| crystal | space group | case | method | remark | result | experiment |
|---|---|---|---|---|---|---|
| Pt3TeSSe4 | P3m1 | +1% (0001) biaxial strain | rVV10 | - | volume 22.1 Å³/atom | - |
| MgScZr | I4mm | - | HSE06 hybrid DFT | - | density of states within about 0.2 eV of the Fermi level 0.468 states/eV per atom; mean Fermi velocity 4.070 10⁵ m/s | - |
| B2 PdCu | Pm$\bar{3}$m | biaxially strained by -1% in the (111) plane | HSE06 hybrid DFT | - | calculated band gap 0.00 eV | unstrained PdCu (Pm-3m): band gap 0 eV (metallic, no gap) |
| w-BN | P6$_3$mc | - | r2SCAN meta-GGA | - | bulk modulus 392 GPa | bulk modulus 400 GPa (wurtzite, 300 K) |
| AgPO$_3$ | C2/m | - | DFT (PBEsol) | doubtful | mean electronic relative permittivity 4.548; long-wavelength refractive index (mean over directions) 2.133 | - |
| ZrMoSi$_4$C$_6$ | Pmm2 | - | HSE06 hybrid DFT | - | volume 11.6 Å³/atom | - |
| GeGaAsS | P3m1 | - | rev-vdW-DF2 | - | elastic constant C13 16.76 GPa; elastic constant C33 25.73 GPa; elastic constant C44 12.36 GPa; Poisson's ratio (Hill average) 0.233 | - |
| BaMgAl$_2$Si | Imm2 | - | PET-MAD-S 1.6 (machine-learned potential) | - | lowest optical phonon at the zone centre (negative if imaginary) 121.7 cm⁻¹ | - |
| MgNi$_2$Sb | Immm | - | HSE06 hybrid DFT | - | volume 14.2 Å³/atom | MgNi2Sb (Fm-3m): volume 13.84 Å³/atom (diffraction) |
| ZrNi$_2$Sb | P6$_3$/mmc | - | SCAN | - | energy of formation -0.65 eV/atom | - |
| ZrNbVN3 | P6322 | - | rSCAN | - | calculated band gap 0.00 eV | - |
| La2In2Se5S | Cm | - | vdW-DF3-opt2 | - | calculated smallest direct gap 0.602 eV | - |
| Rh$_2$Cu | I4/mmm | - | DFT (PBEsol) | - | volume 12.9 Å³/atom | - |
| Bi$_4$Te$_3$O$_4$ | Amm2 | - | DFT (PBEsol) | - | lowest optical phonon at the zone centre (negative if imaginary) 15.48 cm⁻¹ | - |
| Co3PtN | Pm-3m | +2% biaxial strain in the (001) plane | DFT (PBEsol) | - | calculated band gap 0.00 eV | - |
| Sn$_2$TeSe$_4$S$_2$ | C2 | - | SCAN | - | mean electron mass 0.48 m_e | - |
| NaLuPo$_2$ | R$\bar{3}$m | - | vdW-DF-C09 | - | mean electron mass 0.39 m_e | - |
| Cs$_2$PbCl$_2$At$_2$ | I4/mmm | 1.5 GPa | r2SCAN meta-GGA | - | static permittivity 8.9 | - |
| CdHg$_2$Zn$_2$Se$_5$ | Imm2 | - | PET-OMAD-S (machine-learned potential) | - | energy of formation -0.45 eV/atom | - |
| LiZnSbO$_4$ | I$\bar{4}$ | - | AM05 | - | hole mass (harmonic mean over directions) 3.986 m_e | - |
| AuPO4 | I-4 | on the lattice of AuAsO4 | HSE06 hybrid DFT | - | calculated band gap 2.95 eV | - |
| Ti$_4$Cd | Fmmm | - | optPBE-vdW | - | density of states within about 0.4 eV of the Fermi level 1.202 states/eV per atom | - |
| NaCdBi | F$\bar{4}$3m | - | SOGGA | - | shear modulus (Hill average) 14.53 GPa; Young's modulus (Hill average) 38.01 GPa; elastic constant C11 50.66 GPa; elastic constant C12 24.20 GPa; elastic constant C44 15.46 GPa; Poisson's ratio (Hill average) 0.308 | - |
| POFCl$_2$ | P2$_1$/c | 8 GPa | GW (G0W0 from HSE06) | - | calculated smallest direct gap 9.316 eV | - |